Within PET-MAD-S 1.6 (machine-learned potential), the lithium calcium silver chloride LiCa₂AgCl₆ in R3 (+1% biaxial strain in the (0001) plane) is found to have a volume of 25 Å³ per atom.

CsNaI2O6 in Pm was studied in DFT-HSE06, where its volume equals 20 Å³ per atom.

Within DFT-r2SCAN, MgAg2SiTe4 in I-42m (-1.5% uniaxial strain along [110]) is found to have a volume of 31 Å³ per atom.

HfVAg intermetallic in P4/nmm was studied in DFT-PBEsol, where its volume equals 17 Å³ per atom.

C₁₈H₁₀Cl₂Sb₂O₄ in P2₁/c was studied in r2SCAN+D3(BJ), where its volume equals 12 Å³ per atom.

La₃ScPt₄ intermetallic in P4/mmm was studied in SevenNet-0 (machine-learned potential), where its volume equals 23 Å³ per atom.

RhPdIn₂ intermetallic in P4/mmm (P4/mmm order with 67% unlike pairs) was studied in rVV10, where its volume equals 18 Å³ per atom.

Within EDIP (force field), 8H-SiC in P6₃mc (-2.4% biaxial strain in the (11-20) plane) is found to have a volume of 10 Å³ per atom. When unstrained SiC (8-layer polytype, P63mc) is measured, the volume is 10.34 Å³/atom (diffraction).

Bi2O2Se in I4/mmm (-1.5% uniaxial strain along [100]) was studied in DFT-r2SCAN, where its volume equals 19 Å³ per atom. Measurements on unstrained Bi2O2Se (I4/mmm) find a volume of 18.49 Å³/atom (diffraction).

Within DFT-HSE06, Hf₄TiMo intermetallic in Amm2 (at 2 GPa) is found to have a volume of 20 Å³ per atom.

V2CrRh9 in P4/mmm was studied in MACE-MPA-0 (machine-learned potential), where its volume equals 14 Å³ per atom.

Within DFT-PBEsol, Li6UO6 in R-3m (+3% biaxial strain in the (0001) plane) is found to have a volume of 12 Å³ per atom. When unstrained Li6UO6 (R-3m) is measured, the volume is 11.35 Å³/atom (diffraction).